HgCd4SeTe4 in R3m by MN15 => calculated Eg^dir 1.588 eV
GeSi3 in P2/m, -1.5% biaxial strain in the (010) plane, other dimensions held by r2SCAN+rVV10 => calculated Eg^dir 0.340 eV
ordered In0.8Al0.2Sb0.6As0.4 in Imm2 by HSEsol => calculated Eg^dir 0.557 eV, directionally averaged hole effective mass (harmonic mean) 0.093 m0
ordered In0.4Ga0.2Al0.4N in R3m, -1% uniaxial strain along [1-100] by DD-r2SCANH => calculated Eg^dir 2.316 eV
InAlSb2 in P3m1 by evGW0@r2SCAN => calculated Eg^dir 1.244 eV
NaSr2Nb3O10 in P4/mmm by DFT-HSE06 => calculated Eg^dir 3.359 eV
InS in Pnnm by DFT-HSE06 => calculated Eg^dir 2.566 eV [experiment: smallest direct gap 2.58 eV (orthorhombic, single crystal, 10 K, optical absorption)]
In2S3 in C2/m, on the lattice of Sc2S3 by DFT-HSE06 => calculated Eg^dir 1.836 eV [experiment: unstrained In2S3 (β, I41/amd): smallest direct gap 2.03 eV (300 K, optical)]